Computed values

MACE-MPA-0 (machine-learned potential) gives Sr2BiSbO2S3 in P-1 (ordered P-1 structure with 60% unlike-atom pairs) an energy relative to the Cm ordering of -0.035 meV/atom.
LDA gives Na2TlInI4 in Imma a hole effective mass (harmonic mean over directions) of 1.360 m_0.
r²SCAN predicts that MnFe6Co in Pmm2 has a net magnetization of 2.66 μB per atom.
r2SCAN0 gives ZnGa2Se4 in Fd-3m a calculated lowest direct band-gap energy E_dir of 2.571 eV. Measurements on ZnGa2Se4 (defective stannite, I-42m) find a band gap of 2.32 eV (single crystal, 298 K, optical absorption).
r²SCAN gives Eu in P63/mmc a N(E) within ~0.2 eV of EF of 1.832 states/eV per atom, a mean Fermi speed of 2.736 10⁵ m/s, a spin polarization P close to the Fermi level of 41.74 %, a Hill shear modulus of 10.76 GPa, an E_VRH of 26.66 GPa and an elastic stiffness c11 of 33.43 GPa. Experimentally, Eu (Im-3m) has a Young's modulus of 18.2 GPa (CRC handbook value). Experimentally, Eu (bcc, Im-3m) has a shear modulus of 7.9 GPa (300 K).
r²SCAN gives MnGaSbS in R3m (remark: not the ground state) a cell volume per atom of 25.7 A^3/atom.
SevenNet-0+D3(BJ) (machine-learned potential) predicts that Sr2Ca2AsBiO in I4mm has a lowest zone-center optical phonon frequency (negative if imaginary) of 52.93 1/cm.
rSCAN gives WMn2Ge in P4/mmm an elastic stiffness c13 of 173.2 GPa, an elastic stiffness c33 of 469.1 GPa, an elastic stiffness c44 of 81.37 GPa, a Poisson's ratio νH in the Hill approximation of 0.324, a longitudinal wave velocity of the polycrystalline aggregate of 5.822 km/s and a transverse elastic wave velocity in the polycrystal of 2.971 km/s.
r²SCAN gives Sr3Hf2S7 in I4/mmm (fixed Ba3Hf2S7 cell) a me* of 0.28 m_0.
LAK predicts that PtPd2Te3Se3 in R3 (remark: doubtful: it includes the strain energy of another functional's geometry) has an enthalpy of formation of -0.24 eV atom⁻¹.
mTASK predicts that ordered Mg0.4Hg0.4Zn0.2Te in I-4m2 has a hole effective mass (harmonic mean over directions) of 0.346 m_0.
r²SCAN predicts that KMgPO4 in P21/c (remark: without LO-TO splitting) has a maximum zone-center phonon frequency (no LO-TO splitting) of 1148 1/cm.
GGA-PBEsol predicts that foordite (SnNb2O6) has an enthalpy of formation of -2.46 eV atom⁻¹.
HSE06+D3 predicts that Hf4SnS9Se in P3m1 (pressure: 4 GPa) has a calculated lowest direct band-gap energy E_dir of 2.163 eV and a hole effective mass (harmonic mean over directions) of 0.315 m_0.
r²SCAN predicts that YNbSe4 in C2/c (+2.25% biaxial strain in the (100) plane) has a longest center-to-vertex distance in the Se coordination polyhedron of 3.023 Å and an out-of-plane strain normal to (100) of -1.777 %.
mBJ gives C10H14O4Pt in P-1 (pressure: 4 GPa) (remark: doubtful) a me* of 3.72 m_0.